DFT results

BaSr2GaO4F (I4/mcm, tetragonal), cadmium atom occupying a gallium lattice site, 1 in 4
functional: DD-r²SCANH
remark: doubtful: the run may have ended in a false, metastable or unconverged electronic or spin state
theoretical widest DOS gap near the Fermi level E_F: 5.060 eV
theoretical energy of the lowest unoccupied state relative to the highest occupied state: 0.000 eV
largest atomic spin magnetic moment: 0.251 μ_B

γ-GaSe, rhenium atom occupying a selenium lattice site (site 2 of 2), 1 in 14
functional: HSE06
theoretical widest DOS gap near the Fermi level E_F: 1.171 eV
theoretical energy of the lowest unoccupied state relative to the highest occupied state: 1.171 eV
net spin magnetic moment per cell: 3 μ_B
observed: undoped GaSe (R3m): band gap = 2.0 eV

CsMgAgSe2 (C2/m, monoclinic), neutral selenium-site vacancy, 30-atom cell
functional: r2SCAN
theoretical widest DOS gap near the Fermi level E_F: 1.995 eV
theoretical energy of the lowest unoccupied state relative to the highest occupied state: 1.995 eV

InAl5As4Sb2 (P3m1, trigonal)
functional: revM11
remark: doubtful
theoretical widest DOS gap near the Fermi level E_F: 4.565 eV